## Z phase (TaCrN)
DFT (r2SCAN) results
average volume per atom: 11 Å³ per atom

## tetragonal PdSe in P4₂/mmc, #131, at 6 GPa
DFT (LDA) results
average volume per atom: 20 Å³ per atom
experiment: PdSe (P42/mbc) at ambient pressure: volume 19.50 Å³/atom (153 K, diffraction)

## CuIn2PSe2 in I-4m2, at 2 GPa
DFT (PBEsol) results
average volume per atom: 24 Å³ per atom

## orthorhombic InS in Pnnm, #58
DFT (r2SCAN) results
average volume per atom: 25 Å³ per atom
experiment: volume 23.29 Å³/atom (diffraction)

## 1T-PdSe₂ in P-3m1, #164, at 5 GPa
DFT (PBEsol) results
average volume per atom: 18 Å³ per atom
experiment: PdSe2 (Pbca) at ambient pressure: volume 21.20 Å³/atom (diffraction)

## cubic perovskite SrFeO₃
vdW-DF results
average volume per atom: 12 Å³ per atom

## monoclinic Lu₂Ge₂O₇ in C2/m, #12
DFT (PBEsol) results
average volume per atom: 14 Å³ per atom
experiment: Lu2Ge2O7 (P41212): volume 12.57 Å³/atom (diffraction)

## rhombohedral ScBSe₃ in R-3c, #167
DFT (LDA) results
average volume per atom: 21 Å³ per atom

## Au2AgZn in P4/mmm, at 4 GPa
hybrid DFT (HSE06) results
average volume per atom: 16 Å³ per atom

## FePt3 in I4/mmm
DFT (PBEsol) results
average volume per atom: 14 Å³ per atom
experiment: FePt3 (Pm-3m): volume 14.42 Å³/atom (diffraction)

## rhombohedral TaWTiC₃ in R3, #146
r²SCAN+SOC results
average volume per atom: 11 Å³ per atom

## tetragonal LaRh₂GeP in I4mm, #107
r²SCAN+rVV10 results
average volume per atom: 17 Å³ per atom

## tetragonal In₅AsSb₄ in I-4, #82
SevenNet-0 (machine-learned potential) results
average volume per atom: 35 Å³ per atom

## tetragonal GaAsS₄ in I-4, #82, at 3 GPa
DFT (PBEsol) results
average volume per atom: 21 Å³ per atom

## tetragonal Y₂ZrInO in P4/mmm, #123
mBEEF results
average volume per atom: 21 Å³ per atom

## monoclinic Cd₅S₄Se in Cm, #8
hybrid DFT (HSE06) results
average volume per atom: 26 Å³ per atom